{"compound": "rhombohedral Ti2VMo2", "space_group": "R-3m", "method": "r2SCAN meta-GGA", "elongation of the equilibrium crystal shape": 1, "flatness of the Wulff construction": 1, "average surface energy of the equilibrium crystal shape [J/m²]": 2.437, "formation energy of a 5-nanometer particle [eV/atom]": 0.222, "sphericity Ψ of the equilibrium particle shape": 0.97}
{"compound": "rhombohedral NiTiF6", "space_group": "R-3", "method": "r²SCAN+rVV10", "magnetization M [μ_B/atom]": 0.00}
{"compound": "tetragonal AgInSiSe4", "space_group": "I-4", "method": "r²SCAN+rVV10", "magnetization M [μ_B/atom]": 0.00}
{"compound": "LiNbO3-type lithium osmate", "space_group": "R3c", "system": "neutral missing oxygen atom (v_O)", "method": "r2SCAN meta-GGA", "net magnetic moment of the vacancy supercell relative to the pristine supercell [μB]": 0.00}
{"compound": "M'-LuTaO4", "space_group": "P2/c", "method": "r²SCANh", "cell volume per atom [Å³ per atom]": 11.8, "expt.": "volume 11.92 Å³/atom (diffraction)"}
{"compound": "SrB4Se7", "space_group": "Pmn21", "method": "r2SCAN meta-GGA", "calculated density [g cm⁻³]": 4.89, "decomposition energy ΔE_d (compound minus competing phases) [meV atom⁻¹]": 40, "cohesive energy [eV/atom]": 4.22}
{"compound": "monoclinic Mo3I8", "space_group": "P21/c", "method": "HSE06 hybrid DFT", "calculated smallest valence-to-conduction band separation at the same k-point [eV]": 2.36}
{"compound": "tetragonal Ta4MoC4", "space_group": "I4/m", "method": "r2SCAN meta-GGA", "cell volume per atom [Å³ per atom]": 11.9}
{"compound": "Cu2ZnSiTeSe3", "space_group": "P1", "method": "HSE06+D3", "magnetization M [μ_B/atom]": 0.00}
{"compound": "orthorhombic GaVO4 (gallium orthovanadate)", "space_group": "Cmcm", "method": "r²SCAN+U", "shear modulus [GPa]": 63, "Young's modulus of elasticity [GPa]": 160}
{"compound": "(113) orthorhombic Ti2AlSi3 surface", "space_group": "Amm2", "system": "slab: large", "method": "r2SCAN meta-GGA", "r²SCAN adsorption energy of O [eV]": -1.918}
{"compound": "orthorhombic Y3Sb2Se", "space_group": "Immm", "method": "r2SCAN meta-GGA", "shear modulus [GPa]": 43, "Young's modulus of elasticity [GPa]": 107}
{"compound": "cubic ordered In0.875Al0.125As", "space_group": "F-43m", "system": "titanium-on-aluminum substitution (Ti_Al)", "method": "the study of a defect (r²SCAN+rVV10, against HSE06's band edges)", "defect formation energy E_f (E_F at midgap, most favorable chemical potentials) [eV]": 1.24, "formation energy of the defect on its preferred site (Fermi level at midgap, most favourable chemical potentials) [eV]": 1.24}
{"compound": "rhombohedral La3SnO6", "space_group": "R-3", "method": "HSE06 hybrid DFT", "calculated smallest valence-to-conduction band separation at the same k-point [eV]": 3.43, "calculated E_gap with SO coupling [eV]": 3.29}
{"compound": "NaRh2O4", "space_group": "Pnma", "system": "neutral O vacancy", "method": "r2SCAN meta-GGA", "net magnetic moment of the vacancy supercell relative to the pristine supercell [μB]": -0.67}
{"compound": "MgGeP2", "space_group": "I-42d", "system": "Ga on Ge's site", "method": "the study of a defect (r²SCAN, against HSE06's band edges)", "defect formation energy E_f (E_F at midgap, most favorable chemical potentials) [eV]": 0.51}